Crystal	Space group	Case	Functional	Remark	Result	measured
IrCuAl2	Cmme	-	DFT (PBEsol)	-	density of states within about 0.4 eV of the Fermi energy 0.089 states/eV per atom	-
LaTaN2Se	P4mm	-	DFT (PBEsol)	-	Debye temperature from elastic constants 305.4 K	-
Sc4PAsBiSb	P2/m	-	hybrid DFT (HSE06)	-	density of states within about 0.2 eV of the Fermi energy 0.120 states/eV per atom	-
TaTi2Mo9	Immm	-	r2SCAN+SOC	-	enthalpy of formation -0.14 eV per atom	-
Pb2Si3	C2/m	-	PET-OMat-S (machine-learned potential)	-	softest optical mode frequency at q = 0 (negative if unstable) 33.63 cm^-1	-
Ge5Si3	R3m, #160	+1.2% axial strain in the [11-20] direction	DFT (PBEsol)	-	softest optical mode frequency at q = 0 (negative if unstable) 56.44 cm^-1	-
lutetium indium fluoride LuInF4	C2/c, #15	-	PET-MAD-S 1.6 (machine-learned potential)	-	softest optical mode frequency at q = 0 (negative if unstable) 28.32 cm^-1	-
Li2MgSnSe2Te2	C2, #5	-	DFT (PBEsol)	-	volume per atom 28.2 Å³/atom	-
Y2ZrScP2	Immm	+1.6% biaxial strain in the (001) plane	DFT (r2SCAN)	-	volume per atom 21.3 Å³/atom	-
hexagonal zinc telluride	P63mc, #186	+2.4% (0001) biaxial strain, out-of-plane dimension fixed	DFT (r2SCAN)	-	calculated band-gap energy 1.62 eV	ZnTe (P63mc): band gap 2.3 eV (nanostructure, micro-photoluminescence of single nanowires at room temperature)
GeSi3	P-6m2, #187	-1% isotropic strain within the (0001) plane	Tersoff (force field)	-	volume per atom 20.3 Å³/atom	-
tantalum vanadium carbide TaV2C2	R-3m, #166	-	hybrid DFT (HSE06)	without LO-TO splitting	highest-frequency Γ mode without LO–TO splitting 675 cm^-1	-
sodium iridium sulfide NaIrS2	R-3m, #166	-	DFT (r2SCAN)	-	electron band mass 0.40 m_0	-
Sn3GeS2Se6	Pm, #6	-	r2SCAN+D3(BJ)	-	enthalpy of formation -0.40 eV per atom	-
NaAsCO	R-3, #148	-	SevenNet-0 (machine-learned potential)	-	enthalpy of formation -0.10 eV per atom	-
magnesium gallium tin oxide MgGa2SnO6	R3, #146	-	DFT (r2SCAN)	-	calculated minimum direct band gap 3.463 eV	-